Computed values

crystal & space group & experimental value & functional & computed band gap [eV] \\
\hline
hexagonal Br3La & - & band gap = 5.9 eV & DD-r2SCANH with spin-orbit coupling & 5.4 \\
CuGaSi2As4 & I-4 & - & HSE06 with spin-orbit coupling & 1.1 \\